skutterudite Sn3Ir2Te3 was studied in a photodiode's simulation (drift-diffusion, with HSE06's gap and AMSET on r2SCAN's bands), where its J_sat equals 14504.5 A/cm².
Within Meep, on r2SCAN, WB4 [P63/mmc] (gap: HSE06, wavelength: 193, period: 100, width: 30, height: 250) is found to have a wire-grid polarisation extinction ratio for 193 nm light of 51.3 dB and a transmittance of the wire-grid polariser at a wavelength of 193 nm of 9 %.
Sr(NO3)2 [Pa-3] was studied in a photodiode's simulation (drift-diffusion, with HSE06's gap and AMSET on r2SCAN's bands), where its efficiency-bandwidth product equals 0.00 GHz and its QE at 248 nm equals 0.00 %.
ZrTi4N2 [R-3m] was studied in r2SCAN+D4, where its volume equals 13.8 Å3/atom.
Within hybrid DFT (HSE06), Ca2Ge3O8 [C2/m] is found to have a calculated E_g (direct) of 5.38 eV.
orthorhombic AgInS2 was studied in DFT (r2SCAN), where its bulk modulus K equals 58 GPa. In experiments on AgInS2 (chalcopyrite, I-42d), the bulk modulus is 54.1 GPa.
Sr2Sn [Pnma] was studied in Boltzmann equation in r2SCAN, where its Wigner coherence term as a fraction of the total lattice thermal conductivity at room temperature (r2SCAN, Boltzmann transport) equals 11.88 %, its κ_ph anisotropy ratio (max/min, 300 K, r2SCAN-BTE) equals 1.06, its lattice thermal conductivity along the least conductive direction at room temperature (BTE, r2SCAN) equals 1.02 W m-1 K-1, its mean relative spectral width of the phonon modes at room temperature from Boltzmann transport theory at the r²SCAN level equals 2.04 %, its lattice thermal conductivity (κ_xx + κ_yy + κ_zz)/3 at room temperature (r2SCAN, BTE) equals 1.06 W m-1 K-1 and its r2SCAN orientationally averaged lattice thermal conductivity κ_lat for 20 nm grains at room temperature equals 0.656 W m-1 K-1.
Mg2CdO3 [P-3m1] was studied in AMSET without the carriers' screening of phonons (r2SCAN's bands fitted to HSE06's, with spin-orbit coupling), where its electron mobility at 900 K (AMSET) equals 13 cm²/Vs, its AMSET power factor at 900 K and optimal electron doping equals 2.1 μW/(cm K²), its Seebeck coefficient calculated with AMSET at 900 K and an electron concentration of 10¹⁹ cm⁻³ equals -271 μV K⁻¹, its peak n-type ZT at 900 K with an assumed lattice thermal conductivity equals 0.16, its electron mobility μ_e at 900 K along the second-highest-mobility axis (AMSET) equals 13 cm²/Vs and its polar optical phonon scattering rate of electrons in the pure crystal at 900 K equals 373.1 per ps.
Within DFT (r2SCAN), NaTl-type LiCd [Fd-3m] is found to have a theoretical density of 5.34 g/cc, a formation energy with respect to competing phases of -18 meV per atom, an E_coh per atom of 1.59 eV per atom and an electronic DOS g(E_F) of 0.31 per eV per atom.
Within DFT (r2SCAN), Cu2ZnSiTeSe3 [Cm] is found to have a ΔE_f of -0.41 eV per atom.
AgCuHgSiS4 [I-4] was studied in hybrid DFT (HSE06), where its calculated E_g (direct) equals 2.04 eV.
Within DFT (r2SCAN), Y2ZrN3 [C2/m] is found to have a bulk modulus K of 200 GPa.
Within DFT (r2SCAN), Ce2Co2Ge2C(001) [C2/m] is found to have a surface energy γ of 0.91 J/m2.
Within ensemble Monte Carlo (on r2SCAN's valleys corrected by HSE06), Cu2Al2TeS3 [C2] is found to have a drift velocity of electrons in an electric field of 100 kV/cm of 1.37 10⁷ cm/s.
2H-WTe2 [P63/mmc] was studied in hybrid DFT (HSE06), where its calculated band gap equals 1.27 eV. Experimentally, WTe2 (6-layer polytype, Pmn21) has a band gap of 0.03 eV (film, doped, 2 layers, 10 K, ARPES).
Within r2SCAN+rVV10, AsTeS3 [P21/m] is found to have a theoretical density of 4.11 g/cc, an E_coh per atom of 2.91 eV per atom and an electronic DOS g(E_F) of 0.311 per eV per atom.